HSE06 hybrid DFT gives Cs2Pd2RhSe4 (space group Fmmm) an average volume per atom of 30.1 Å³ per atom.
r2SCAN meta-GGA predicts that Zr5CuSn3 (space group P63/mcm) has a B0 of 117 GPa.
r2SCAN meta-GGA predicts that the (01-15) surface of Mg2RhCu3 (space group R-3m) has a work function of 4.17 eV.
r2SCAN+U predicts that Ba3Fe2O6 (space group P21/c) has a magnetization M of 0.00 μ_B/atom.
r2SCAN meta-GGA predicts that La2Ru(010) (space group Pnma) has a surface energy σ of 0.78 J/m2.
r2SCAN meta-GGA gives the (100) surface of CuS2 (space group Pa-3) a work function of 5.31 eV.
r2SCAN meta-GGA predicts that KBaBiO4 (space group I4mm) has a B0 of 83 GPa.
r2SCAN meta-GGA predicts that orthorhombic TiNiSi(201) (no spin) has a surface energy σ of 2.62 J/m2.
diffusion Monte Carlo on cohesion (with LDA's fixed nodes, against r2SCAN+rVV10) gives low-pressure Mg3BN3 a DMC correction to E_coh of -0.15 eV atom⁻¹.
r2SCAN+rVV10 predicts that Sn4TeSe3 (space group Pm) has a B0 of 29 GPa.
HSE06 hybrid DFT gives CrP3O9 (space group Cc) (remark: the magnetic order is undecided) a magnetization M of 0.23 μ_B/atom.
r2SCAN meta-GGA gives La3Al2Ge2 (space group Immm) (no spin) a density of 5.57 g cm⁻³, an E_coh per atom of 4.61 eV atom⁻¹ and an electronic density of states at the Fermi level N(EF) of 0.933 per eV per atom.
RPBE predicts that MgBeSi2P4 (space group I-4) (compare: mixture) has a GGA-RPBE energy gap of 1.43 eV.
r2SCAN+U predicts that Li4Y3VO8 (space group C2) has a density of 4.23 g cm⁻³ and an energy above the convex hull of competing phases of 59 meV atom⁻¹.
r2SCAN+DMFT at 600 K, paramagnetic gives ZnMnS2 (space group P3m1) a largest instantaneous local magnetic moment along one axis from DMFT of 4.76 μB, a DMFT long-time local moment along one axis in the paramagnetic state, maximum over sites of 4.73 μB and a paramagnetic DFT+DMFT gap of 2.75 eV.
r2SCAN+rVV10 predicts that the (111) surface of antifluorite Na2S (space group Fm-3m) has a surface energy σ of 0.36 J/m2.
r2SCAN+rVV10 predicts that K3GaF6 (space group Fm-3m) has an average volume per atom of 16.1 Å³ per atom. As measured, it has a volume of 16.26 Å³/atom (diffraction).
r2SCAN+rVV10 gives ZnSnAsP(20-1) (space group Cc) a surface energy σ of 0.88 J/m2.
r2SCAN meta-GGA gives CaTi3Bi4(001) (space group Fmmm) a surface energy σ of 0.28 J/m2.
PBEsol+DMFT at 600 K with a fixed double counting gives Ni3CdGe2 (space group P6/mmm) a relative DMFT spectral weight of the magnetic ions at the poorer gap edge (taken as 0 for no gap or a gap set by a wide band) of 0.00 %.
HSE06 hybrid DFT gives Ba2TeCl2 (space group P-3m1) a theoretical lowest direct bandgap of 4.02 eV.
the RPA on the volume (on r2SCAN's orbitals) gives Ag2MgGeS4 (space group Pmn21) a volume in the random-phase approximation of 22.16 Å³ per atom.
HSE06 hybrid DFT gives CuInMo2O8 (space group C2/c) a theoretical electronic band gap of 1.19 eV.
HSE06 hybrid DFT predicts that Ca2GeSiN4 (space group I-42m) has a theoretical electronic band gap of 2.09 eV.